Simulation summary

PBEsol predicts that tetragonal V4CrN5 [I4/m] (in the Ti4CrN5 lattice) has a DOS within ~0.2 eV of EF of 0.780 states/eV per atom, a spin polarisation near the Fermi level of -31.60 % and a maximum atom-resolved spin moment of 2.105 μB.
PBEsol predicts that a two-dimensional (2D) nanosheet of P has an in-plane ⟨Y2D⟩ of 54.83 N/m.
PBEsol+D3 predicts that CuAu-ordered AlInAs2 (+1.6% strain along [110], no Poisson relaxation) has a me* of 0.05 m0.
PBE gives tetragonal BaPbTi2O6 [I4mm] ((110) biaxial strain, ε = +1%) a strain-induced change in total energy of 0.659 meV/atom and a mean biaxial stress (tension positive) of 0.968 GPa.
r²SCAN predicts that tetragonal Sr2HfTiO6 [P4/mmm] (under 3 GPa) (remark: doubtful) has a me* of 0.70 m0.
PBEsol predicts that Sn2GeSiO8 [C2] (-1.5% biaxial strain in the (001) plane) has an a of 6.934 angstrom, a cell length b of 6.922 angstrom, a unit-cell parameter c of 7.717 angstrom, a volumetric mass density of 4.179 g cm⁻³, a mean nearest-neighbour distance of 1.742 angstrom and a shortest Si–neighbor distance in the first coordination shell of 1.639 angstrom.
LDA gives tetragonal Sr2SnPbO6 [P4/mmm] (remark: doubtful) a DOS within ~0.2 eV of EF of 0.072 states/eV per atom.
HSE06 predicts that a two-dimensional (2D) nanosheet of VBr3 (biaxially strained in plane by +1%) has a magnetic moment per atom of 0.5 μ_B/atom.
PBEsol gives monoclinic YAl2N3 [C2/c] a hole effective mass (harmonic mean over directions) of 0.484 m0.
LDA gives cubic Co [Im-3m] a volumetric mass density of 9.594 g cm⁻³, a mean nearest-neighbour distance of 2.366 angstrom, an a of 2.732 angstrom and an avg. NN distance at the Co site (8 neighbors) of 2.366 angstrom. In experiments on Co (Im-3m), a = 2.827 Å (bcc). In experiments on Co (P63/mmc), the density is 8.71 g/cm³ (printed as specific gravity).
non-SCC DFTB (tight binding) predicts that orthorhombic tridymite (SiO2) [C2221] (+1.5% [010] uniaxial strain) has a mean atomic volume of 14 A^3/atom. As measured, unstrained SiO2 (C2221) has a volume of 15.08 Å³/atom (diffraction).
PBEsol predicts that monoclinic HfTi3N4 [C2/m] ((100) biaxial strain, ε = -1.2%) has a longest center-to-vertex distance in the Hf coordination polyhedron of 2.235 angstrom and an out-of-plane strain normal to (100) of 0.894 %.
PBEsol+D3(BJ) gives Ga5AlP6 [C222] (-1.2% biaxial strain in the (001) plane) a me* of 0.34 m0.
PBE+D4 predicts that tetragonal KAgO [I4/mmm] has a theoretical lowest direct band-gap energy E_dir of 1.671 eV.
PBEsol predicts that tetragonal Ga2AlP2As [I-4m2] (remark: doubtful) has a me* of 0.35 m0.
PET-OMAD-S (machine-learned potential) gives monoclinic In4Al2N5P [Cm] (remark: without LO-TO splitting) an ω_max(Γ) of 654 1/cm.